DFT results

Q: What does r2SCAN give for Mo2V2C3 (space group R3m) (at 16 GPa)?
A: The volumetric change is -4.782 %.

Q: What does PET-OMat-S (machine-learned potential) give for HfZrV2N4 (space group P3m1) (remark: doubtful: it includes the strain energy of another functional's geometry)?
A: The ΔEf is -1.00 eV/atom.

Task: estimate the Stillinger-Weber (force field) result for S3Se4Zn7 (space group Imm2) ((001) in-plane biaxial strain of -0.5%).
Answer: volume per atom 21.5 A^3/atom

Task: estimate the PBEsol result for MgSnN2 (space group R-3m).
Answer: compression modulus 168 GPa

Task: estimate the r2SCAN result for CeAu4ZnGa (space group I-4m2).
Answer: magnetic moment 0.14 Bohr magnetons per atom

Task: estimate the PBEsol result for RuSiTi (space group Pnma) (+2% [010] uniaxial strain).
Answer: volume per atom 14.2 A^3/atom
Measurements on unstrained RuSiTi (Ima2) find a volume of 14.16 Å³/atom (diffraction).

Q: What does DD-PBE0 give for LuTaO4 (space group I41/amd)?
A: The strong-absorption onset (α = 10 μm⁻¹) is 7.518 eV, the optical reflectance for 589 nm light is 9.695 %, the n at 589 nm is 1.904, the extinction coefficient at 589 nm is 0.000, the n at 193 nm is 2.267 and the extinction coefficient at 193 nm is 0.000.

Task: estimate the r2SCAN result for C2O4Pd (space group P21/c) (same cell size and shape as NiC2O4).
Answer: density of electronic states g(E) within roughly 0.4 eV on either side of the Fermi level 0.222 states/eV per atom

Q: What does rev-vdW-DF2 give for Ti3HfCN3 (space group P4/mmm) (+4.5% uniaxial strain along [110])?
A: The density of electronic states g(E) within roughly 0.2 eV on either side of the Fermi level is 0.401 states/eV per atom.

Q: What does MS1 give for C2Cr2Mo3N3 (space group I4mm) (remark: doubtful)?
A: The density of electronic states g(E) within roughly 0.2 eV on either side of the Fermi level is 0.388 states/eV per atom, the DOS spin polarization near EF is -7.75 % and the maximum local spin moment is 2.688 μB.

Task: estimate the HSE06 result for CsF6ScZn (space group P312) (remark: doubtful: it includes the strain energy of another functional's geometry).
Answer: ΔEf -3.36 eV/atom

Q: What does WC give for In2Ge5 (space group R-3m) (remark: doubtful)?
A: The density of electronic states g(E) within roughly 0.2 eV on either side of the Fermi level is 0.432 states/eV per atom.